Simulation summary

[DFT (PBEsol)] Ca7CuZn8O16 (Pmn21): volume = 11.7 Å³ per atom
[r2SCAN meta-GGA] CaSnTe2 (R-3m): volume = 32.9 Å³ per atom
[r2SCAN meta-GGA] dysprosium iodate (P21/c): shear modulus = 26 GPa, Young's modulus = 59 GPa
[r2SCAN meta-GGA] GaIr2O6 (P42/mnm), (101) surface: work function = 6.06 eV
[r2SCAN+rVV10] W5NiSi10P20 (Cmc21): density = 4.80 g/cm³, energy above competing phases = 32 meV/atom, cohesive energy = 4.89 eV/atom
[r2SCAN meta-GGA] Sc4C2SbF2 (P63/mmc): energy of formation = -1.88 eV per atom
[r2SCAN+rVV10] thorium(IV) nitride (R-3m): theoretical band gap = 1.73 eV [experimental value: band gap = 1.7 eV]
[band alignment in G0W0 (on r2SCAN's bands)] TbPO4 (P21/c), (011) surface (remark: 4f levels left out): ionisation energy by G0W0 at the most stable face = 9.48 eV, electron affinity by G0W0 at the most stable face = 0.20 eV
[revTPSS] W4Al (I4/m): density = 16.41 g/cm³, states at Fermi level = 0.49 per eV per atom
[r2SCAN meta-GGA] Li3Zn4NbS8 (P2): energy of formation = -1.08 eV per atom
[HSEsol] Ag4MgCd8In3Se15I (Pm): theoretical band gap = 1.24 eV
[r2SCAN meta-GGA] Re6C3N (P-6m2): density = 17.40 g/cm³, energy above competing phases = 56 meV/atom, cohesive energy = 7.31 eV/atom, states at Fermi level = 0.31 per eV per atom